{"compound": "Ga2 Ni1 Sc1 (112)", "space_group": "Cmcm, no. 63", "system": "spin-restricted", "method": "r²SCAN", "surface energy γ [J/m^2]": 1.6}
{"compound": "Be2 Cu1 Pt1", "space_group": "Fm-3m, no. 225", "system": "point defect H_i", "method": "MS2", "net spin moment change of the simulation cell after inserting one hydrogen atom [μB]": 0.00}
{"compound": "C6 La1 Si1", "space_group": "P2/m, no. 10", "method": "r2SCAN+D4", "net spin moment [Bohr magnetons per atom]": 0.0}
{"compound": "B1 Co8 P3 Pt16", "space_group": "Pmm2, no. 25", "method": "r²SCAN", "density [g/cm³]": 15.40, "decomposition energy (negative if stable) [meV per atom]": 88, "E_coh per atom [eV per atom]": 5.36, "Fermi-level density of states [per eV per atom]": 0.48}
{"compound": "Ca3 Mg1 Sn1 Te5", "space_group": "Imm2, no. 44", "method": "r2SCAN+rVV10", "density [g/cm³]": 4.84, "E_coh per atom [eV per atom]": 3.83}
{"compound": "Ca1 Ga4 Nb1 S1", "space_group": "P4/nmm, no. 129", "method": "r²SCAN", "incompressibility [GPa]": 65}
{"compound": "As4 S4", "space_group": "C2/c, no. 15", "method": "r2SCAN+rVV10", "net spin moment [Bohr magnetons per atom]": 0.0}
{"compound": "Au1 Mo1 N2 (11-20)", "space_group": "P63/mmc, no. 194", "method": "PBEsol", "work function Φ [eV]": 4.2}
{"compound": "SnP4O11", "space_group": "C2/m", "method": "r2SCAN+rVV10", "net spin moment [Bohr magnetons per atom]": 0.0}
{"compound": "Li29Zn2O(CN2)15(NH2)", "space_group": "P1", "method": "r²SCAN", "heat of formation [eV per atom]": -0.7}
{"compound": "Sc2 Te3", "space_group": "Fddd, no. 70", "method": "r2SCAN+rVV10", "density [g/cm³]": 5.29, "decomposition energy (negative if stable) [meV per atom]": -51, "E_coh per atom [eV per atom]": 4.63, "measured": "Sc2 Te3 (phase not stated): density 5.29 g/cm³, cohesive energy 4.38 eV per atom (heats of formation)"}
{"compound": "Rb2Mo3O10", "space_group": "Pnma", "method": "r2SCAN+U+rVV10", "Wulff-shape surface energy Σγ_hkl A_hkl/ΣA_hkl [J/m^2]": 0.35, "fractional area of the dominant set of symmetry-equivalent faces on the Wulff polyhedron [%]": 56, "flatness of the equilibrium crystal habit": 1.28, "Wulff shape elongation": 1.58, "equilibrium crystal shape (ECS) sphericity Ψ": 0.86, "formation energy ΔEf for a 5 nm crystallite [eV per atom]": -2.012}
{"compound": "TaTe2", "space_group": "Pnma", "method": "r2SCAN+D4", "volume [Å3/atom]": 27, "measured": "TaTe2 (C2/m): volume 26.32 Å³/atom (diffraction)"}
{"compound": "Al1 O6 Sc3", "space_group": "R-3, no. 148", "method": "r2SCAN+rVV10", "volume [Å3/atom]": 11}
{"compound": "HfTi3C4", "space_group": "Pm-3m", "method": "r²SCAN", "heat of formation [eV per atom]": -1.0}
{"compound": "Al3 C1 Ta5", "space_group": "P63/mcm, no. 193", "method": "r²SCAN", "volume [Å3/atom]": 15}
{"compound": "In2 O5 Ti1", "space_group": "Pnma, no. 62", "method": "r2SCAN+rVV10", "heat of formation [eV per atom]": -2.5}
{"compound": "BaV2O6", "space_group": "C222", "method": "HSE06", "heat of formation [eV per atom]": -2.7, "measured": "formation enthalpy -2280 kJ/mol (298 K, thermochemical tables)"}
{"compound": "Fe7Si", "space_group": "Pm-3", "method": "r²SCAN", "density [g/cm³]": 7.37, "E_coh per atom [eV per atom]": 4.71, "Fermi-level density of states [per eV per atom]": 0.636, "measured": "Fe7Si (phase not stated): density 7.49 g/cm³ (initial density of shock-wave samples)"}
{"compound": "Fe1 Mn2 N3 (001)", "space_group": "I4/mmm, no. 139", "method": "r²SCAN", "r2SCAN molecular adsorption energy of H2O [eV]": -0.40}
{"compound": "Br4 Cl6 Hg3 Ti5", "space_group": "Cm, no. 8", "method": "rev-vdW-DF2", "density [g/cm³]": 4.95, "decomposition energy (negative if stable) [meV per atom]": 53}
{"compound": "Fe4 Ge1 Si1 Ti2 (101)", "space_group": "P4/mmm, no. 123", "system": "spin-restricted", "method": "PBEsol", "remark": "may be polar", "surface energy γ [J/m^2]": 3.3}
{"compound": "Cu2NiO4", "space_group": "C2/c", "method": "r2SCAN+U+rVV10", "incompressibility [GPa]": 155}
{"compound": "Zn", "space_group": "P63/mmc", "method": "r2SCAN+rVV10", "shear modulus μ [GPa]": 46, "elastic modulus [GPa]": 117, "measured": "Zn (hcp, P63/mmc): Young's modulus 105 GPa; Zn (hexagonal, P63/mmc): shear modulus 41.9 GPa"}